DFT results

formula  symmetry  observed  method  bulk modulus [GPa]
Mg2MoO4  Pbca, No. 61  -  r2SCAN+U  167
Ca3CuAg  P21/m, No. 11  -  r2SCAN meta-GGA  32
LuCuO2  R-3m  -  r2SCAN+rVV10  140
Y4AgSe3  Cmmm  -  r2SCAN+rVV10  77
V3Si2O8  P21/c, No. 14  -  r2SCAN meta-GGA  138
X2-Lu2SiO5  C2/c  bulk modulus 113 GPa (polycrystal, 295 K, impulse excitation)  r2SCAN+rVV10  102
AgMo7Se16  Cm  -  r2SCAN+rVV10  44
AgMgInSe3  I-42d, No. 122  -  r2SCAN+rVV10  52
In2(TeO3)3  Pnma, No. 62  -  r2SCAN meta-GGA  62
TaAl7  Fm-3m, No. 225  -  r2SCAN meta-GGA  114
Sc12ZrAl3  P-6m2  -  r2SCAN meta-GGA  65
Cu3Au-type PaIr3  -  -  r2SCAN+rVV10  285
Eu2GaSi  Amm2, No. 38  -  r2SCAN+rVV10  47
Sr4PI5  C2/m, No. 12  -  r2SCAN meta-GGA  17
KLaSiO4  Pnma  -  r2SCAN meta-GGA  92
AgBi2S3Cl  P21/m, No. 11  -  r2SCAN+rVV10  57
ScPd3Zn2  Cmmm, No. 65  -  r2SCAN meta-GGA  144
GdZrNi2As2  P-3m1, No. 164  -  r2SCAN meta-GGA  136
Ba24Cr7TeO48  Cm  -  r2SCAN meta-GGA  37
CuHg3Cd8Te12  P1, No. 1  -  r2SCAN+rVV10  44
ZrAs2  Pnma  -  r2SCAN meta-GGA  117
Li3IrO4  Cmmm  -  r2SCAN meta-GGA  104
MgAs4  P41212, No. 92  -  r2SCAN+rVV10  52
Sr2CeO4  Pbam  -  r2SCAN meta-GGA  103
Y2ZrN3  Immm, No. 71  -  r2SCAN meta-GGA  199
Sm2CoC  Immm, No. 71  -  r2SCAN meta-GGA  58
rock-salt ZrN  Fm-3m, No. 225  bulk modulus 248 GPa  DFT (PBEsol)  271
HgTa2O6  Pbcn, No. 60  -  r2SCAN+rVV10  131
Ba4CaCu2O6(CO3)  Amm2  -  r2SCAN+U+rVV10  85
Pd3Te  I-4, No. 82  -  r2SCAN meta-GGA  135
SrIrGe3  I4mm, No. 107  -  r2SCAN meta-GGA  95
SmFeCo  Imma  -  r2SCAN meta-GGA  99